crystal, space group, system, expt., functional, remark, result
MgLi6Cl8, Fm-3m, -, -, r²SCAN, -, E_f -2.08 eV atom⁻¹
Sn6O, P-31m, -, -, PBEsol, -, E_f -0.18 eV atom⁻¹
CuPt2Fe, Pmmm, uniaxial [010] strain of -1%, -, PBEsol, -, volume per atom 13.5 Å³ per atom
wurtzite BP, P63mc, -, "BP (adamantine, F-43m): band gap 2.0 eV (300 K)", PBE0@PBE, -, calculated bandgap energy 2.33 eV
SnRb4O4, P-1, uniaxial [100] strain of +1%, -, WC, -, strain energy per atom 0.274 meV/atom; stress along the uniaxial loading direction (positive for tension) 0.405 GPa
Mg3F2Br4, I4/mmm, +2.4% equibiaxial strain in (001), -, RPBE, -, effective mass of electrons 0.38 m_e
h-Al2Ti, -, -1.2% equibiaxial strain in (001), -, PET-OMAD-S (machine-learned potential), -, strain energy per atom 2.652 meV/atom; average in-plane stress (tensile positive) -2.434 GPa
Pd7Fe3Mn2, Fmmm, lattice fixed to that of Mn2Fe3Ni7, -, PBEsol, -, magnetic moment per atom 1.04 Bohr magnetons per atom
ordered Hf0.25Ti0.75O2, Pm, -1% equibiaxial strain in (001), -, HSEsol, -, calculated lowest direct band-gap energy E_dir 4.850 eV
AlRu2Mo, Fm-3m, lattice fixed to that of NbRu2Al, -, PBE, -, mean density of states in a window of roughly ±0.2 eV centred on EF 1.036 states/eV per atom; mean Fermi speed 2.252 10⁵ m/s; shear modulus (VRH average) 71.50 GPa; E_Hill 192.5 GPa; elastic constant C11 271.1 GPa; elastic constant C12 176.9 GPa
Ta3WSeTe7, Pm, -, -, LDA, doubtful: it includes the strain energy of another functional's geometry, E_f -0.31 eV atom⁻¹
V2Mn4O13, Fmmm, -, -, PBE+U, -, a-axis lattice constant 3.817 Å; b-axis length 12.01 Å; c 19.19 Å
rock salt MnS, -, lattice fixed to that of CdS, -, LDA, -, calculated bandgap energy 0.00 eV
Ba6Y2Cr4O15, C2, -, -, PBE+U, -, magnetic moment per atom 0.00 Bohr magnetons per atom
Pb2TiSnO6, I4mm, +2% uniaxial strain along [100], -, SevenNet-l3i5 (machine-learned potential), -, strain energy per atom 3.103 meV/atom; stress along the uniaxial loading direction (positive for tension) 3.704 GPa
cubic ZrO2, -, -, "ZrO2 (monoclinic, P21/c): smallest direct gap 5.3 eV (electron energy loss spectroscopy)", revTPSS, -, calculated lowest direct band-gap energy E_dir 3.885 eV
HfZrTa2Si4, Pm, -, -, PET-OMat-S (machine-learned potential), without LO-TO splitting, highest phonon wavenumber at q = 0 (without LO–TO splitting) 412 cm-1
TaTi, R-3m, -, -, revPBE, -, electronic DOS g(EF) 1.475 states/eV per atom; mean Fermi speed 4.317 10⁵ m/s
CrSi2, Fm-3m, -, "CrSi2 (hexagonal, P6222): formation enthalpy -100.5 kJ/mol (298 K)", PW91, -, E_f 0.22 eV atom⁻¹
Nb3AsP2, C2, -1.6% equibiaxial strain in (001), -, r²SCAN, -, calculated bandgap energy 0.00 eV
GaAl2N3, P3m1, -, "GaAl2N3 (alloy, P63mc): refractive index 2.176 (film, in the basal plane, prism coupling at 632.8 nm)", r²SCAN, -, "frequency of the lowest Γ-point optical mode (negative values denote imaginary frequencies) 95.21 cm-1; orientationally averaged electronic relative permittivity εr,∞ 4.564; n∞ (orientational average) 2.136; birefringence (ne − no) 0.036"
cubic Laves phase Pd2Ca, -, under an applied pressure of 6 GPa, -, SevenNet-l3i5 (machine-learned potential), -, volume per atom 18.4 Å³ per atom
CdI2-type HfSe2, -, uniaxial [11-20] strain of +1.6%, unstrained HfSe2 (P-3m1): band gap 1.1 eV, GW (G₀W₀@PBE), -, calculated bandgap energy 0.90 eV
NbAlSr2O6, P4/mmm, -, -, SevenNet-l3i5 (machine-learned potential), without LO-TO splitting, highest phonon wavenumber at q = 0 (without LO–TO splitting) 733 cm-1
Cd2MgSe3, Immm, -, -, LAK, -, calculated bandgap energy 0.73 eV
Mo3Sb2, R-3m, -, -, PBE, -, volume per atom 19.8 Å³ per atom
ordered Cd0.5Hg0.5Se0.5Te0.5, P3m1, -2% equibiaxial strain in (0001), -, TPSS, -, volume per atom 32.6 Å³ per atom
AlCl3, C2/m, +2.4% equibiaxial strain in (001), -, LDA, -, effective mass of electrons 0.48 m_e
ScZnTlC2, P-4m2, at 20 GPa, -, LDA, -, calculated bandgap energy 0.00 eV
BiAlO3, R3, -, -, PBEsol, -, volume per atom 12.2 Å³ per atom
defect chalcopyrite In2ZnTe4, -, under an applied pressure of 3 GPa, "In2ZnTe4 (I-4) at ambient pressure: band gap 1.4 eV (roughly, a direct gap, at an unstated temperature, by optical absorption)", HSE06@PBE, -, calculated bandgap energy 1.41 eV
SnSi2O6, C2/c, -0.5% biaxial strain in the (100) plane, -, PBEsol, -, strain energy per atom 0.537 meV/atom; average in-plane stress (tensile positive) -1.094 GPa